KGe3As3 (space group Pnma, No. 62); r2SCAN+rVV10; bulk modulus 21 GPa
Hf2ThN3 (space group P-3m1, No. 164); DFT (r2SCAN); bulk modulus 228 GPa
MnCs2F8 (space group Pnma, No. 62); r2SCAN+rVV10; bulk modulus 23 GPa
SrPt3Cu2 (space group P6/mmm); DFT (r2SCAN); bulk modulus 149 GPa
pyrochlore Ti2Gd2O7; r2SCAN+U; bulk modulus 201 GPa; vs lab value: bulk modulus 176 GPa (high-pressure X-ray diffraction)
wolframite-type WZnO4; r2SCAN+U; bulk modulus 162 GPa; vs lab value: bulk modulus 145 GPa (wolframite, powder, high-pressure x-ray diffraction)
V10Ge3Si3 (space group Fmm2); DFT (r2SCAN); bulk modulus 157 GPa
Al4Ag4Sr3 (space group Immm, No. 71); DFT (r2SCAN); bulk modulus 50 GPa
Cu2Ti3O (space group P4_132, No. 213); DFT (r2SCAN); bulk modulus 164 GPa
TiZr2N (space group C222_1, No. 20); DFT (r2SCAN); bulk modulus 146 GPa
Be3Fe (space group Pm-3m, No. 221); DFT (r2SCAN); bulk modulus 153 GPa
NaGeSb (space group P6_3mc, No. 186); DFT (r2SCAN); bulk modulus 31 GPa
LuSnF7 (space group P21/c); DFT (r2SCAN); bulk modulus 58 GPa
Pd4EuPr (space group F-43m, No. 216); DFT (r2SCAN); bulk modulus 111 GPa
InPb2I5 (space group I4/mcm, No. 140); r2SCAN+rVV10; bulk modulus 21 GPa
Ga8InFe3Sc3 (space group Pm-3m, No. 221); DFT (r2SCAN); bulk modulus 95 GPa
CuCr2O4 (space group I41/amd); r2SCAN+U; bulk modulus 189 GPa; vs lab value: bulk modulus 152 GPa (powder, 300 K, diamond-cell X-ray diffraction in helium)
Pd2Te (space group Pnma, No. 62); r2SCAN+rVV10; bulk modulus 120 GPa
In4Mg4La3 (space group Immm, No. 71); DFT (r2SCAN); bulk modulus 51 GPa
LaSbO4 (space group P2_1/c, No. 14); r2SCAN+rVV10; bulk modulus 91 GPa
Ga3Co7 (space group C2/m, No. 12); DFT (r2SCAN); bulk modulus 184 GPa
(As3S4)(AsF6) (space group Pbcm); r2SCAN+rVV10; bulk modulus 16 GPa
VIn2O5 (space group Pna2_1, No. 33); r2SCAN+U; bulk modulus 185 GPa
CdPb2I6 (space group P-31m, No. 162); r2SCAN+rVV10; bulk modulus 15 GPa